Simulation summary

Within DFT (PBEsol), vanadium at the niobium position (site 1 of 4) in orthorhombic IrNb6W in Amm2 (sublattice concentration 1/24) is found to have a D(E) averaged from about 0.4 eV below to about 0.4 eV above E_F of 0.709 states/eV per atom.

Within DFT (PBEsol), lithium at the magnesium position in tetragonal CuMg2Sc3 in P4/mmm (sublattice concentration 1/8) is found to have a D(E) averaged from about 0.4 eV below to about 0.4 eV above E_F of 1.057 states/eV per atom.

hexagonal Al3CrLa2 in P6_3/mmc was studied in r2SCAN meta-GGA, where its magnetization M equals 0.56 μ_B/atom.

Tin at the tungsten position in hexagonal MnN2W in P6_3/mmc (sublattice concentration 1/8) was studied in DFT (PBEsol) (remark: doubtful), where its total magnetic moment per cell equals 17.66 μ_B.

Within r2SCAN+D3(BJ), a 2D sheet of monoclinic ordered Hf0.75Zr0.25STe in Pm (number of layers: 1) is found to have an enthalpy of formation of -1.35 eV atom⁻¹.

Tin at the aluminum position in AlAs (sublattice concentration 1/27) was studied in HSE06 hybrid DFT (remark: doubtful: the k-mesh, or the interpolation on it, may be too coarse), where its computed widest band gap in the vicinity of the Fermi level equals 2.104 eV. Experimentally, undoped AlAs (F-43m) has a band gap of 2.17 eV (300 K, indirect).

A 2D sheet of monoclinic HfSe8Ti2V in P2/m (number of layers: 1) was studied in PBEsol+DMFT, where its max. long-lived d moment (PM state) equals 1.257 μ_B, its largest equal-time local magnetic moment of any d shell equals 2.037 μ_B and its quasiparticle mass enhancement 1/Z equals 2.026.

Within DFT-LDA, trigonal GePdPt in P3m1 is found to have a D(E) averaged from about 0.2 eV below to about 0.2 eV above E_F of 0.291 states/eV per atom.

Within r2SCAN meta-GGA, a (0 1 0)-oriented surface of monoclinic LaP2Sb in Cm (4.0 Å thick film) is found to have an E_vac − E_CBM of 4.85 eV.

orthorhombic RhRu3Zr4 in Amm2 was studied in DFT (PBEsol), where its D(E) averaged from about 0.4 eV below to about 0.4 eV above E_F equals 0.578 states/eV per atom and its maximum zone-centre vibrational frequency of the computational cell equals 241.2 1/cm.

Within PBEsol+U, fluorine at the oxygen position (site 2 of 4) in monoclinic CaGe2MnO7 in C2 (sublattice concentration 1/21) is found to have a total magnetic moment per cell of 10 μ_B and a largest single-site spin moment (m_max) of 3.849 μ_B.

Within r2SCAN+D3(BJ)-ATM+SOC, Ta4C2SbAs in P-6m2 is found to have a D(E) averaged from about 0.4 eV below to about 0.4 eV above E_F of 0.346 states/eV per atom.

The (100) surface of Y2Cu2O5 in C2/m (5.7 Å film) was studied in DFT (PBEsol), where its D(E) averaged from about 0.2 eV below to about 0.2 eV above E_F equals 0.314 states/eV per atom.

Within r2SCAN meta-GGA, HfZr3Ni4Au2 in Amm2 is found to have an enthalpy of formation of -0.59 eV atom⁻¹.

A film, in (001) orientation, of In2PdSc (thickness: approx. 11 Å, indexing: ordered cell, substitution: Sn for outermost In) was studied in BEEF-vdW, where its electron work function equals 4.56 eV.

Within r2SCAN+D3(BJ), monoclinic AlGaN4Zn3 in Cc is found to have an enthalpy of formation of -0.43 eV atom⁻¹.

Within SCAN0, a neutral antimony-on-indium antisite (site 6 of 6) in monoclinic GaIn6P6Sb in Cm (calculated in a cell of 42 atoms) (remark: doubtful: the run may have ended in a false, metastable or unconverged electronic or spin state) is found to have a computed widest band gap in the vicinity of the Fermi level of 0.779 eV and a computed highest occupied to lowest unoccupied eigenvalue gap of 0.779 eV.

Within HSE06 hybrid DFT, B2NP in Pmc21 is found to have an enthalpy of formation of -0.39 eV atom⁻¹.

A neutral aluminum-on-gallium antisite (site 3 of 4) in triclinic AlGa2PSb2 in P1 (36-atom host supercell, chemical potentials taken from the elemental phases) was studied in DFT-LDA (remark: doubtful: it includes the strain energy of another functional's geometry), where its energy of formation equals -0.24 eV.

A (0 0 1)-oriented surface of tetragonal AsNdO4 in I4_1/a (5.7 Å thick film) was studied in HSE06 hybrid DFT, where its E_vac − E_CBM equals 3.00 eV.

Within AM05, germanium at the silicon position in hexagonal PtSi3Y2 in P6/mmm (sublattice concentration 1/12) (remark: doubtful: it includes the strain energy of another functional's geometry) is found to have a substitution energy E_sub of 0.32 eV.

Within vdW-DF2, a neutral iron-on-gallium antisite in cubic Fe3Ga in Pm-3n (32-atom simulation cell, Ga-rich chemical potentials) (remark: doubtful: it includes the strain energy of another functional's geometry) is found to have an energy of formation of -0.13 eV.

A sheet of Si2Te in Cmcm (3 layers) was studied in DFT-LDA, where its D(E) averaged from about 0.2 eV below to about 0.2 eV above E_F equals 0.150 states/eV per atom.

Within DFT (PBEsol), tetragonal ordered In0.8Ga0.2As in I-4 (remark: without LO-TO splitting) is found to have a maximum zone-center phonon frequency (no LO-TO splitting) of 240 1/cm. Measurements on In0.8Ga0.2As (alloy, F-43m) find a highest zone-centre phonon of 250 cm⁻¹ (far-infrared reflectivity).